First-principles data

Calculations on a neutral Al-on-Ni antisite in Pt3Ni2CuAl6 (Cmmm) (24-atom cell) with AM05 yield a N(E) within ~0.4 eV of E_F of 0.288 states/eV per atom.
Calculations on HfNbMnCo (F-43m) with r²SCAN+rVV10 yield a magnetic moment of 0.3 μ_B/atom.
Calculations on CrFe₅Al₄ (P4/mmm) with DFT (PBEsol) yield a N(E) within ~0.4 eV of E_F of 1.073 states/eV per atom, a spin polarization around the Fermi energy of -40.72 % and a largest atomic spin magnetic moment of 0.773 Bohr magnetons.
Calculations on fcc Co with DFT (PBEsol) yield an average volume per atom of 10 A^3/atom. Experiment gives Co (Fm-3m) a volume of 11.17 Å³/atom (diffraction).
Calculations on the (001) face of Zr₂AuC (Cmcm) (4.7 Å thick film) with hybrid DFT (HSE06) (remark: doubtful: it includes the strain energy of another functional's geometry) yield a surface energy σ of 1.6 J/m².
Calculations on Inᵢ× in La₉In₃C₂ (P-3m1) (28 atoms per supercell, pure elements as reference) with DFT (r2SCAN) yield a formation energy E_f of 1.0 eV.
Calculations on Ag₆Cu (R-3m) with EAM (force field) yield a frequency of the lowest Γ-point optical mode (negative values denote imaginary frequencies) of 32.19 1/cm.
With hybrid DFT (HSE06), we obtain for Ti_Zr in SrLa₂ZrO₆ (R3) (on 1 of 4 sublattice sites) a theoretical largest gap near E_F of 5.300 eV and a theoretical occupied-unoccupied gap of 5.300 eV.